| Formula | Space group | System | Functional | Remark | Calculated bandgap [eV] | expt. |
|---|---|---|---|---|---|---|
| Fe5Pt4Ni | P4/mmm | -1.5% uniaxial strain along [001] | r2SCAN meta-GGA | - | 0.00 | - |
| C4H2N2O4 | P21/c, monoclinic | at a pressure of 4.5 GPa | DFT-LDA | - | 1.81 | - |
| Al4As4InN | Imm2, orthorhombic | fixed GaAl4NAs4 cell | HSE06 hybrid DFT | - | 1.12 | - |
| FMgPSr | P4/nmm, tetragonal | - | HSE06 hybrid DFT | - | 2.49 | - |
| Ge2HgS2Te | P-3m1, trigonal | - | HSE06 hybrid DFT | doubtful | 0.42 | - |
| AgPdTi8Zn2 | I4/mmm, tetragonal | +1% axial strain along [001] at fixed cross-section | r2SCAN+D3(BJ)-ATM | - | 0.00 | - |
| ordered Mg0.25Hg0.25Zn0.375Cd0.125S | Pm, monoclinic | - | PBEsol+D3(BJ) | - | 0.82 | - |
| PdPt2Se6 | P-31c, trigonal | - | optB88-vdW | - | 0.00 | - |
| SnGeS3 | P21/c | - | r2SCAN+rVV10 | - | 1.65 | band gap = 2.23 eV |
| Fe2Ge2Y | I4/mmm, tetragonal | biaxially strained by +0.75% in the (001) plane | LDA (VWN) | - | 0.00 | unstrained Fe2Ge2Y (ThCr2Si2 type, I4/mmm): band gap = 0 eV (a metal, no gap) |
| VWMoPd | I4mm | - | HISS | - | 0.00 | - |
| Cu2NaS4V | P-42m, tetragonal | +1.2% [110] uniaxial strain | GLLB-SC | - | 1.67 | - |
| W3Pb | Pm-3n | +1.5% biaxial strain in the (111) plane | HSE06 hybrid DFT | - | 0.00 | - |
| Cu6Ni | C2/m, monoclinic | +1.5% [010] uniaxial strain | DFT-LDA | - | 0.00 | - |
| PdTa4 | I4/m, tetragonal | at a pressure of 10 GPa | HSE06 hybrid DFT | - | 0.00 | - |
| SrCaNi4F12 | C2/m | - | B1WC | - | 5.00 | - |
| ordered Hf0.75Ti0.25S2 | R-3m, rhombohedral | - | DD-PBE0 | - | 1.10 | - |
| ordered Zr0.5Ti0.5GeSe | P4mm, tetragonal | fixed ZrTiSi2Se2 cell | HSE06 hybrid DFT | - | 0.00 | - |
| K2ZrTaN6 | P4/mmm | P4/mmm order with 33% unlike pairs | HSE06 hybrid DFT | - | 0.00 | - |
| Fe2O7P2 | P21/c, monoclinic | - | PBEsol+DMFT | - | 4.12 | - |
| YRhH6 | R-3m | -2% uniaxial strain along [0001] | HSE06 hybrid DFT | - | 1.98 | - |
| Hg4Mg3Se2Te5 | R3m, rhombohedral | fixed Cd3Hg4Se2Te5 cell | HSE06 hybrid DFT | - | 0.48 | - |
| NiRh7Pd2 | C2 | - | HSE06 hybrid DFT | - | 0.00 | - |
| Ta4W5 | P-3m1, trigonal | - | LDA (VWN) | - | 0.00 | - |